At the PBEsol level, KMoS2 [P-1] (uniaxially strained by +2% along [100], zero transverse strain) shows a conduction-band effective mass of 0.58 mₑ.
At the RPBE level, β-Si3N4 (-1.6% biaxial strain parallel to (0001)) shows a calculated smallest valence-to-conduction band gap at the same k-point of 4.415 eV. Experimentally, unstrained Si3N4 (Fd-3m) has a band gap of 4.85 eV (powder, soft X-ray emission and absorption).
At the PBEsol level, TiInN2 [P4/mmm] (using the HfTiN2 cell parameters) shows a C13 of 199.5 GPa, a C33 of 490.3 GPa, a C44 of 105.2 GPa, a Poisson's ratio (Voigt–Reuss–Hill average) of 0.304, a longitudinal acoustic velocity (polycrystalline average) of 7.744 km/s and an aggregate shear-wave velocity VS of 4.108 km/s.
According to SevenNet-l3i5 (machine-learned potential), Co3Fe [Pm-3m] (using the Pt3Fe cell parameters) has a lowest Γ-point phonon frequency excluding acoustic modes (imaginary reported as negative) of -26.70 cm-1.
At the PBEsol level, GaAlAsSb [R3m] (using the GaAlPSb cell parameters) shows a mean distance to the closest neighbouring atom of 2.480 angstrom and a ⟨d⟩ from the As site to its 4 NNs of 2.462 angstrom.
At the PBE level, TiGe [P6_3/mmc] shows a volume of 21.7 Å3/atom.
At the PBE level, Zr3N2O3 [Cmcm] shows an a of 4.063 angstrom, a unit-cell parameter b of 10.69 angstrom, a unit cell dimension c of 10.70 angstrom, a density ρ of 4.997 g/cm^3, a mean distance to the closest neighbouring atom of 2.116 angstrom and a shortest center-to-vertex distance in the O coordination polyhedron of 2.096 angstrom.
At the PBE+rVV10L level, WTaSe2Te2 [P3m1] shows a volume of 23.9 Å3/atom.
According to LDA, W5MoN6 [P-6m2] (at 5 GPa) has a volume of 9.8 Å3/atom.
According to PBE0, Pb2GeSe3 [P-3m1] (biaxially strained by +1% in the (10-10) plane, cell otherwise fixed) has a calculated bandgap energy of 0.00 eV.
At the PBEsol level, Zn3P2 [Pn-3m] (at 4 GPa) shows a volume of 17.0 Å3/atom. In experiments on Zn3P2 (P42/nmc) at ambient pressure, the volume is 18.59 Å³/atom (diffraction).
According to PBE0, Mo2SeTe3 [P3m1] (ε_[0001] = +0.8%, uniaxial) (remark: doubtful: the step to a band edge, which was taken from another method's bands, may not hold here) has a calculated smallest valence-to-conduction band gap at the same k-point of 1.931 eV.
At the LDA level, a freestanding sheet of GeSb2S4 (remark: doubtful) shows a valence band maximum below the vacuum level of 5.31 eV.
At the PBEsol level, AgCuBr2 [P3m1] shows a C13 of 39.03 GPa, a C33 of 73.49 GPa and a C44 of 5.11 GPa.
According to rev-vdW-DF2, h-BN has a calculated smallest valence-to-conduction band gap at the same k-point of 3.518 eV. In experiments on BN (hexagonal (h-BN), P63/mmc), the smallest direct gap is 6.4 eV (film, 300 K, photocurrent spectroscopy).
At the r²SCAN level, PbSrSn2O6 [P4mm] (remark: doubtful: it includes the strain energy of another functional's geometry) shows a formation energy from the elements of -1.99 eV/atom.
At the SevenNet-l3i5 (machine-learned potential) level, Ba3Nb2SnO9 [Cmmm] shows a bulk modulus B0 of 144 GPa.
At the PBEsol level, NbC [Fm-3m] (using the ZrC cell parameters) shows a mean distance to the closest neighbouring atom of 2.334 angstrom and a ⟨d⟩ from the Nb site to its 6 NNs of 2.334 angstrom.
According to LAK, 3R-MoS2 [R3m] has a calculated bandgap energy of 0.93 eV.
At the PBEsol level, ZrMo5N6 [C2/m] (+0.8% biaxial strain parallel to (001)) shows an electronic density of states near the Fermi level (within about 0.4 eV) of 0.400 states/eV per atom, an E_strain of 2.472 meV atom⁻¹ and a ⟨σ∥⟩ (tension positive) of 5.066 GPa.
At the r2SCAN+rVV10 level, Fe3Se4 [C2/m] (no spin) shows an electronic density of states near the Fermi level (within about 0.4 eV) of 0.773 states/eV per atom.
At the r2SCAN+D3(BJ)-ATM level, a sheet of ZrTiTe4 (-1.2% biaxial strain in its plane) shows a work function of 4.93 eV.
At the PBE level, Ti2VMoS8 [P3m1] (remark: doubtful: it includes the strain energy of another functional's geometry) shows a formation energy from the elements of -1.03 eV/atom.
According to MACE-MPA-0 (machine-learned potential), Mn2P2O7 [P2_1/c] (+1.6% biaxial strain parallel to (001)) (remark: not the ground state) has a volume of 12.1 Å3/atom. In experiments on unstrained Mn2P2O7 (C2/m), the volume is 11.45 Å³/atom (diffraction).